Task: estimate the DFT-HSE06 result for rhombohedral Be27PoS26 (R3m).
Answer: calculated band-gap energy 1.68 eV

Measurements on GaAl2N3 (alloy, P63mc) find a band gap of 4.87 eV (film, optical transmittance and reflectance).
Q: What does DFT-HSE06 give for tetragonal GaAl2N3 (gallium aluminum nitride) (I-4m2)?
A: The calculated band-gap energy is 4.46 eV.

Q: What does DFT-HSE06 give for orthorhombic AsCs4F3 (Cmcm)?
A: The calculated band-gap energy is 0.00 eV.

Q: What does DFT-HSE06 give for triclinic Al4B4BaO14Pb (P-1)?
A: The calculated band-gap energy is 5.40 eV.

Q: What does r2SCANh give for tetragonal Ag15InN32P15Sc (I-4)?
A: The calculated band-gap energy is 2.86 eV.

Q: What does DFT-r2SCAN give for orthorhombic S4Sc7Se4Sr (Pmmm)?
A: The calculated band-gap energy is 0.00 eV.

Q: What does r2SCAN+rVV10 give for trigonal InTe2 (indium telluride) (P-3m1)?
A: The calculated band-gap energy is 0.00 eV.

Q: What does DFT-HSE06 give for HgGa2O4 (Pnma)?
A: The calculated band-gap energy is 2.96 eV.

Task: estimate the DD-RSH-CAM with spin-orbit coupling result for Ba2SiS4 (P21/m).
Answer: calculated band-gap energy 4.88 eV

Task: estimate the DFT-HSE06 result for tetragonal CuInHfS4 (copper indium hafnium sulfide) (P4122).
Answer: calculated band-gap energy 1.51 eV

Task: estimate the DFT-HSE06 result for PbBiCrO4 (P42/m).
Answer: calculated band-gap energy 1.95 eV

Task: estimate the DD-RSH-CAM with spin-orbit coupling result for orthorhombic InAl2N3 (indium aluminum nitride) (Cmc21).
Answer: calculated band-gap energy 4.06 eV

Task: estimate the r2SCANh result for BiAl(BO3)2 (R-3).
Answer: calculated band-gap energy 5.54 eV

Task: estimate the DFT-r2SCAN result for TiNi5Pt5ZnAl8 (I-4).
Answer: calculated band-gap energy 0.00 eV

Task: estimate the DFT-r2SCAN result for monoclinic La2TiIrO6 (lanthanum titanium iridium oxide) (P21/c).
Answer: calculated band-gap energy 0.12 eV

Task: estimate the DFT-HSE06 result for rhombohedral MgNi7Ti4O16 (magnesium nickel titanium oxide) (R-3m).
Answer: calculated band-gap energy 4.03 eV

Q: What does r2SCAN+rVV10 give for monoclinic Ge3KP3 (C2/m)?
A: The calculated band-gap energy is 1.24 eV.

Q: What does DFT-HSE06 give for perovskite SrHfS3 (Pnma)?
A: The calculated band-gap energy is 2.32 eV.

Task: estimate the DFT-HSE06 result for monoclinic Li2Nb4O11 (lithium niobium oxide) (C2/c).
Answer: calculated band-gap energy 4.21 eV

Q: What does DFT-r2SCAN give for hexagonal CsC9 (cesium carbide) (P63/mmc)?
A: The calculated band-gap energy is 0.00 eV.

Q: What does DFT-r2SCAN give for orthorhombic intermetallic Re3MnIr4 (Pmm2)?
A: The calculated band-gap energy is 0.00 eV.

Task: estimate the r2SCAN+rVV10 result for orthorhombic Cs2AgNbS4 (cesium silver niobium sulfide) (Fddd).
Answer: calculated band-gap energy 2.50 eV

Task: estimate the DFT-HSE06 result for Mg6Zn14MoTe3O32 (C2).
Answer: calculated band-gap energy 3.30 eV

Task: estimate the DFT-PBEsol result for Ti19Ge4N16 (R-3m).
Answer: calculated band-gap energy 0.00 eV